Computed values

According to r²SCAN, SrPtSi in P6_3/mmc has a density of 7.39 g/cm³, an energy above competing phases of 129 meV/atom, a cohesive energy of 5.01 eV/atom and a states at Fermi level of 0.74 per eV per atom.
According to r2SCAN+rVV10, AgRhF4 in P-42_1m has an energy of formation of -1.50 eV per atom.
According to r2SCAN+U, vanadomalayaite (CaVSiO5) (remark: the magnetic order is undecided) has a largest atomic moment of 0.79 μB, a magnetisation of 0.00 T and a lead of parallel spins over the best other order of -1 meV per magnetic atom.
At the r²SCAN level, CaOsRh2B2 in Cmmm (remark: the magnetic order is undecided) shows a net moment of 0.00 μB per atom.
At the HSE level, Cs2CdO2 in Pbcn shows a calculated band gap of 3.00 eV.
At the r2SCAN+U+rVV10 level, NaMnPO4·H2O in P21 shows a volume of 9.8 Å³ per atom.
According to r²SCAN, NaB2F7 in C2 has a volume of 13.7 Å³ per atom.
According to r²SCAN, Na5Ag2F8 in Cmmm (remark: the magnetic order is undecided) has a largest atomic moment of 0.38 μB, a magnetisation of 0.06 T, a size of the spin polarisation at Fermi level of 89 % and a lead of parallel spins over the best other order of 0.1 meV per magnetic atom.
According to r²SCAN, beta-Li2BeSiO4 has a volume of 8.8 Å³ per atom. In experiments on Li2BeSiO4 (Pc), the volume is 8.88 Å³/atom (diffraction).
According to r2SCAN+rVV10, ScSbSe3 in Pnma has a net moment of 0.00 μB per atom.
According to r2SCAN+rVV10, Tl2Hg3Se4 in Pnma has a density of 8.72 g/cm³, an energy above competing phases of 18 meV/atom and a cohesive energy of 2.29 eV/atom.
According to r²SCAN, TlBi in P4/mmm has a volume of 31.8 Å³ per atom.
According to r²SCAN, Cs2Sn2Se2S3 in P-43m has a calculated band gap of 2.12 eV.
According to GGA-PBE, TbNi2BeSi in I4mm (remark: 4f levels left out) has a calculated band gap of 0.00 eV.
According to HSE, orthorhombic Cu2GeSe3 has a calculated least direct gap of 0.09 eV. As measured, Cu2GeSe3 (Imm2) has a band gap of 0.78 eV.
At the GGA-PBE level, CsCuThSe3 in Cmcm shows a density of 5.83 g/cm³ and a cohesive energy of 4.43 eV/atom.
At the r²SCAN level, AuIn in P63/mmc shows a bulk modulus of 86 GPa.
At the r²SCAN level, LiLaPtIn3 in Cmcm (no spin) shows an energy of formation of -0.65 eV per atom.
According to r²SCAN, La4Te3I in C2/m has a density of 5.96 g/cm³, an energy above competing phases of 34 meV/atom, a cohesive energy of 4.63 eV/atom and a states at Fermi level of 0.64 per eV per atom.
At the PET-MAD corrected by r2SCAN level, Sr2InNbO6 in P2_1/c shows a mean linear thermal expansion from 300 K to 1200 K in dynamics under a potential corrected by DFT of 12.1 10⁻⁶/K and a size of the mean linear thermal expansion from 300 to 1200 K of 12.1 10⁻⁶/K.
According to r²SCAN, CuAl2-type TiN2 has an energy of formation of -0.91 eV per atom.
According to HSE, Li3ScBi2 in Pn-3m has a calculated band gap of 1.05 eV.
At the HSE level, NaCuSnSe2 in P63mc shows a calculated least direct gap of 1.15 eV, a density of 5.11 g/cm³ and an energy above competing phases of 25 meV/atom.
According to r2SCAN+rVV10, BaMgAs2S5 in C2 has a net moment of 0.00 μB per atom.
According to r2SCAN+U, CuMoF8 in P42_12 has an energy of formation of -2.29 eV per atom.
According to r²SCAN, Cs4Cu2Fe4O9 in C2 has a volume of 19.0 Å³ per atom.
According to r2SCAN+U, KFeTi3O8 in Cm has a density of 3.98 g/cm³ and an energy above competing phases of 22 meV/atom.
At the r²SCAN level, CuV2O6 in Cmmm shows a density of 2.13 g/cm³, an energy above competing phases of 52 meV/atom and a cohesive energy of 5.44 eV/atom.
At the r²SCAN level, MgPt3 in Pm-3m shows a shear modulus of 85 GPa and a Young's modulus of 224 GPa.
At the r²SCAN level, AlBN2 in Pna2_1 shows a net moment of 0.00 μB per atom.
At the r2SCAN+U level, FeVF6 in P21/c shows a net moment of 0.00 μB per atom.
At the r²SCAN level, La3Ti2N5Cl2 in I4/mmm shows a net moment of 0.00 μB per atom.